With r2SCAN, we obtain for CoPS in Pmn2₁, #31 (uniaxially strained by -1% along [100]) a mean atomic volume of 13.4 Å^3/atom.
With r2SCAN, we obtain for ordered Cd₀.₅Hg₀.₅S in P3m1, #156 (4:4 superlattice) a calculated density of 6.086 g/cm^3, an average nearest-neighbour interatomic distance of 2.554 angstrom, a lattice constant a of 4.180 angstrom, a length of lattice vector c of 27.20 angstrom, an average bond length from Cd to its 4 closest atoms of 2.549 angstrom and an average bond length from Hg to its 4 closest atoms of 2.564 angstrom.
Calculations on ordered Cd₀.₈Zn₀.₂S₀.₈Se₀.₂ in R3m, #160 ((0001) plane strained biaxially by +1.2%) with PBEsol (remark: without LO-TO splitting) yield a highest-frequency Γ mode without LO–TO splitting of 314 1/cm.
With HISS, we obtain for Cu₂AuSbSe₄ in I4̄2m, #121 (remark: doubtful) a computed bandgap of 0.52 eV.
Calculations on ordered In₀.₈Ga₀.₂N in C2/m, #12 (in the Sc₄GaN₅ lattice) with HSE06 yield a computed bandgap of 1.99 eV. In experiments on In0.8Ga0.2N (alloy, P63mc), the band gap is 0.98 eV (film, 10 K, photoluminescence).
Calculations on NiBi₂ in C2/m, #12 (uniaxially strained by +2.4% along [001]) with PBEsol+DMFT yield a computed bandgap of 0.00 eV.
With PET-OMAD-S (machine-learned potential), we obtain for Ti₄In in Immm, #71 a mean atomic volume of 17.5 Å^3/atom.
With PBEsol, we obtain for ZrAuCd₄ in P6/mmm, #191 a ΔEf of -0.11 eV per atom.
With PBEsol, we obtain for K2Ca2I5Br in P1 an orientationally averaged electronic relative permittivity εr,∞ of 3.224 and a directionally averaged long-wavelength refractive index of 1.795.
With BEEF-vdW, we obtain for SnSiGe₅C in Cm, #8 an excess enthalpy over a mechanical mixture of Cm SnSi₆C and Cm SnGe₆C of 20.00 meV per atom.
Calculations on In3Al2P5 in Imm2 with r2SCAN yield a directional harmonic mean hole mass ⟨1/mh*⟩⁻¹ of 0.282 m_0.
Calculations on LiZn₂InSe₄ in I4̄2m, #121 with optB88-vdW yield a directional harmonic mean hole mass ⟨1/mh*⟩⁻¹ of 0.320 m_0.
Calculations on MgY₃N in Pm3̄m, #221 with HSE06 yield a G_VRH of 48.52 GPa, an aggregate Young's modulus Y (VRH) of 120.2 GPa, a second-order elastic constant C11 of 120.9 GPa, a second-order elastic constant C12 of 54.24 GPa, a second-order elastic constant C44 of 62.40 GPa and a Hill-averaged Poisson ratio of 0.238.
Calculations on YHBrI in P6₃mc, #186 (pressurized to 3 GPa) with LDA yield a lowest ω_opt(Γ) (< 0 if imaginary) of 30.12 1/cm.
Calculations on ZrAl3 in R-3m with PBEsol yield an average DOS within approximately ±0.4 eV of the Fermi level of 0.420 states/eV per atom, a G_VRH of 74.64 GPa, an aggregate Young's modulus Y (VRH) of 182.4 GPa, a second-order elastic constant C11 of 208.7 GPa, a second-order elastic constant C12 of 56.07 GPa and a second-order elastic constant C13 of 60.29 GPa. Measurements on ZrAl3 (tetragonal, I4/mmm) find a Young's modulus of 196 GPa.
Calculations on LaInSi₂ in P3̄m1, #164 ((112̄0) in-plane biaxial strain of -4.5%, no out-of-plane cell relaxation) with AM05 yield an average DOS within approximately ±0.2 eV of the Fermi level of 0.301 states/eV per atom.
With LDA+U, we obtain for Rb₂Cu₂HfS₄ in C222, #21 (uniaxially strained by +3% along [001]) a mean atomic volume of 22.7 Å^3/atom.
With r2SCAN+D3(BJ)-ATM, we obtain for LaYLuF₃Br₆ in Cm, #8 (remark: doubtful) a directional harmonic mean hole mass ⟨1/mh*⟩⁻¹ of 1.540 m_0.
Calculations on ordered MgSi₀.₅Ge₀.₅Sb₂ in I4̄, #82 with PBEsol yield a mean atomic volume of 30.5 Å^3/atom.
Calculations on BaMnSO in P2₁/m, #11 with N12-SX yield a largest single-site spin moment (m_max) of 4.166 Bohr magnetons.
With vdW-DF-cx, we obtain for HfFeGa5 in P4/mmm a mean atomic volume of 15.6 Å^3/atom.
With r2SCAN+rVV10, we obtain for CoGe₂ in Pnnm, #58 an average DOS within approximately ±0.2 eV of the Fermi level of 0.413 states/eV per atom.
With PBEsol, we obtain for V3Mo5 in P4/mmm (at 8 GPa) a computed bandgap of 0.00 eV.
Calculations on NaMgAuF₆ in P312, #149 with SevenNet-l3i5 (machine-learned potential) yield a mean atomic volume of 14.1 Å^3/atom.
With PBEsol, we obtain for RuCo₂Al₃ in P4/mmm, #123 a resistivity ρ at 300 K of 6.9 μΩ·cm.
Calculations on ScZr2HgN in P4/mmm with PBEsol (remark: without LO-TO splitting) yield a highest-frequency Γ mode without LO–TO splitting of 557 1/cm.
With HISS, we obtain for ScGa₂Al₃ in P4̄m2, #115 an average DOS within approximately ±0.2 eV of the Fermi level of 0.383 states/eV per atom.
Calculations on HfCuGa in P6̄m2, #187 with SCAN+rVV10 yield an average DOS within approximately ±0.4 eV of the Fermi level of 0.339 states/eV per atom.
Calculations on AlWN₃ in Ama2, #40 with r2SCAN+rVV10 (remark: doubtful: it includes the strain energy of another functional's geometry) yield a ΔEf of -0.69 eV per atom.
With LDA, we obtain for Rh₃P₂ in P4̄m2, #115 an average DOS within approximately ±0.2 eV of the Fermi level of 0.522 states/eV per atom.
Calculations on Sc₃Ag₂Zn in P4/mmm, #123 with HSE06 (remark: without LO-TO splitting) yield a highest-frequency Γ mode without LO–TO splitting of 199 1/cm.
Calculations on WMoNiAl in F4̄3m, #216 with PET-OMat-S (machine-learned potential) yield a G_VRH of 60.11 GPa, an aggregate Young's modulus Y (VRH) of 164.0 GPa, a second-order elastic constant C11 of 243.0 GPa, a second-order elastic constant C12 of 181.0 GPa, a second-order elastic constant C44 of 93.50 GPa and a Hill-averaged Poisson ratio of 0.364.